How well do first-principles methods describe MoAl12 (Im-3)?

Lattice constant a. Calculations give 7.583 Å with DFT-PBE, 7.536 Å with DFT-PBEsol and 7.535 Å with DFT-r2SCAN. In the lab it is 7.575 Å (body-centred cubic), 7.573 Å (powder diffraction) and 7.582 Å (cubic).

Density. Calculations give 3.27 g/cm³ with r2SCAN+rVV10, 3.257 g/cm³ with DFT-PBEsol, 3.196 g/cm³ with DFT-PBE and 3.26 g/cm³ with DFT-r2SCAN. Experiment gives 3.28 g/cm³ (pycnometric).